Calculations on SrZrAu2Zn2 (P-3m1) with PBEsol (remark: without LO-TO splitting) yield a maximum zone-center phonon frequency (no LO-TO splitting) of 194 cm⁻¹. With PBEsol, we obtain for trigonal LiNbO3 (+2.4% [0001]/[1-100] shear strain) (remark: without LO-TO splitting) a maximum zone-center phonon frequency (no LO-TO splitting) of 876 cm⁻¹. Measurements on unstrained LiNbO3 (R-3) find a highest zone-centre phonon of 738 cm⁻¹ (powder, Raman scattering). With PBEsol, we obtain for MgSnSe3 (No. 148) (remark: without LO-TO splitting) a maximum zone-center phonon frequency (no LO-TO splitting) of 252 cm⁻¹. Calculations on Ba2PdCu (No. 160) with HISS (remark: without LO-TO splitting) yield a maximum zone-center phonon frequency (no LO-TO splitting) of 144 cm⁻¹. With MACE-MPA-0 (machine-learned potential), we obtain for MgYZn2Pb (No. 119) (remark: without LO-TO splitting) a maximum zone-center phonon frequency (no LO-TO splitting) of 241 cm⁻¹. With MACE-MPA-0 (machine-learned potential), we obtain for Cu5Si (No. 155) (remark: without LO-TO splitting) a maximum zone-center phonon frequency (no LO-TO splitting) of 273 cm⁻¹. Calculations on MnIn (No. 191) with SevenNet-0 (machine-learned potential) (remark: without LO-TO splitting) yield a maximum zone-center phonon frequency (no LO-TO splitting) of 242 cm⁻¹. Calculations on Hf2RuN3 (No. 71) with PET-OMAD-S (machine-learned potential) (remark: without LO-TO splitting) yield a maximum zone-center phonon frequency (no LO-TO splitting) of 635 cm⁻¹. With PET-OMAD-S (machine-learned potential), we obtain for La5C (No. 166) (remark: without LO-TO splitting) a maximum zone-center phonon frequency (no LO-TO splitting) of 365 cm⁻¹. Calculations on Pb3SnSe4 (No. 166) with PBEsol (remark: without LO-TO splitting) yield a maximum zone-center phonon frequency (no LO-TO splitting) of 155 cm⁻¹. Calculations on BaAgSeF (No. 129) (uniaxial [100] strain of +3%) with PET-OMAD-S+D3(BJ) (machine-learned potential) (remark: without LO-TO splitting) yield a maximum zone-center phonon frequency (no LO-TO splitting) of 261 cm⁻¹. Calculations on LaIn4AgS8 (R3m) with r2SCAN (remark: without LO-TO splitting) yield a maximum zone-center phonon frequency (no LO-TO splitting) of 340 cm⁻¹.